Simulation summary

Within HSE06+D3(BJ), BiSAt (space group P2_1/m) is found to have a calculated electronic band gap of 1.7 eV.
Within r²SCAN, YSc2InN4 (space group Pmmm) (remark: without LO-TO splitting) is found to have an ω_max(Γ) of 620 cm-1.
ordered CdS0.75Te0.25 (space group P3m1) was studied in GGA-PBEsol (remark: without LO-TO splitting), where its ω_max(Γ) equals 289 cm-1.
ZnTe (space group F-43m) (-1% biaxial strain in the (001) plane) was studied in r²SCAN (remark: without LO-TO splitting), where its ω_max(Γ) equals 180 cm-1. Experiment gives unstrained ZnTe (zinc blende, F-43m) a highest zone-centre phonon of 177 cm⁻¹ (single crystal, 300 K, off-resonance Raman).
Within BEEF-vdW, Ti3WAl4 (space group C2/m) is found to have an atomic volume of 16 A^3/atom.
Within r²SCAN, Cu2ZnSiS3Te (space group Cm) is found to have a unit-cell edge length a of 7.720 angstrom, a cell parameter along the b axis of 7.565 angstrom, a unit cell dimension c of 6.613 angstrom, a ρ_calc of 4.650 g cm⁻³, a mean nearest-neighbour distance of 2.262 angstrom and a β (conventional cell) of 124.7 °.
Pb3Ge2Si (space group P3m1) was studied in r²SCAN, where its atomic volume equals 31 A^3/atom.
Within BLYP, GaO (space group Imm2) is found to have a one-third of the trace of the high-frequency dielectric tensor of 4.373 and a static refractive index n(0) averaged over directions of 2.091.
GeSi2 (space group Imma) (ε_biax = -3% in the (001) plane) was studied in HSEsol, where its calculated direct band gap equals 1.466 eV.
Within MACE-MPA-0 (machine-learned potential), Sr3Sc4O9 (space group R-3) is found to have a G_VRH of 67.01 GPa, a Hill-averaged Young's modulus of 171.3 GPa, an elastic stiffness coefficient c11 of 235.8 GPa, an elastic stiffness coefficient c12 of 90.15 GPa, an elastic stiffness coefficient c13 of 56.03 GPa and an elastic stiffness coefficient c33 of 283.5 GPa.
Within r²SCAN, InGa3As3N (space group Pm) ([001] axis strained uniaxially by +2.4%) is found to have a unit-cell edge length a of 6.314 angstrom, a cell parameter along the b axis of 3.865 angstrom, a unit cell dimension c of 6.868 angstrom, a ρ_calc of 5.576 g cm⁻³, a mean nearest-neighbour distance of 2.237 angstrom and a shortest N–X distance (X in the first shell) of 1.972 angstrom.
Within PBEsol+D3(BJ), SrMgO2 (space group I4_1/amd) is found to have an atomic volume of 13 A^3/atom.
Ga2Al3O8 (space group C2/m) was studied in HSE, where its Debye temperature from elastic constants equals 672.9 K.
ordered In0.75Ga0.25As (space group P-4m2) (ε_biax = -0.75% in the (110) plane) was studied in HSE, where its calculated direct band gap equals 0.571 eV. In the lab, unstrained In0.75Ga0.25As (alloy, F-43m) shows a band gap of 0.57 eV (12 K, band-to-band photoluminescence peak).
Within DFT-LDA, NiAl4Pb (space group P4/mmm) is found to have a DOS near E_F (about ±0.2 eV) of 0.384 states/eV per atom.
Within evGW@r²SCAN, wurtzite-derived Mg2SbN3 is found to have a calculated electronic band gap of 3.3 eV.
ordered K0.5Li0.5MgAs (space group P4mm) was studied in PET-OMAD-S (machine-learned potential) (remark: doubtful: the cell is unstable against strain in DFT), where its elastic stiffness coefficient c11 equals 70.16 GPa, its elastic stiffness coefficient c12 equals 3.53 GPa, its elastic stiffness coefficient c13 equals 8.31 GPa, its elastic stiffness coefficient c33 equals 1.41 GPa and its elastic stiffness coefficient c44 equals -5.12 GPa.
Sn7Se4Te3 (space group R3m) was studied in MACE-MPA-0 (machine-learned potential), where its bulk modulus B equals 42 GPa.
TaIr5 (space group C2/m) was studied in r²SCAN, where its DOS near E_F (about ±0.2 eV) equals 0.811 states/eV per atom.
Within GGA-PBEsol, PdCl3F (space group Cm) is found to have an enthalpy of formation of -0.5 eV atom⁻¹.
HfTi2Te6 (space group P-31m) (ε_biax = -1% in the (0001) plane) was studied in HSE06+D3(BJ), where its calculated electronic band gap equals 0.0 eV.
Cr4C5 (space group I4/m) was studied in GGA-PBEsol, where its bulk modulus B equals 291 GPa.
Within BLYP, SrAg2Se2 (space group R-3m) is found to have an enthalpy of formation of -0.9 eV atom⁻¹.
Co4AsP3SeS3 (space group R3) was studied in r²SCAN, where its atomic volume equals 14 A^3/atom.
Pt3Cu (space group Cmmm) was studied in HISS+SOC, where its calculated electronic band gap equals 0.0 eV.
BiSbS2F2 (space group Pmn2_1) was studied in SCAN+rVV10, where its atomic volume equals 18 A^3/atom.
K2CsOBr (space group P4/mmm) was studied in DFT-LDA, where its calculated electronic band gap equals 0.3 eV.
Hg5ZnS2Te4 (space group P3m1) was studied in GGA-PBEsol, where its enthalpy of formation equals -0.2 eV atom⁻¹.
Within r²SCAN, Mg3ZnSe4 (space group P-43m) is found to have a reciprocal of the direction-averaged inverse hole effective mass of 0.490 m₀.
ordered Cs0.5Rb0.5H2As (space group Pm) was studied in B3PW91, where its calculated direct band gap equals 2.803 eV.
Within HSE, WRuIrCu (space group Pmmm) is found to have a calculated electronic band gap of 0.0 eV.
Within rVV10, AlBiCl6 (space group P312) is found to have a bulk modulus B of 15 GPa.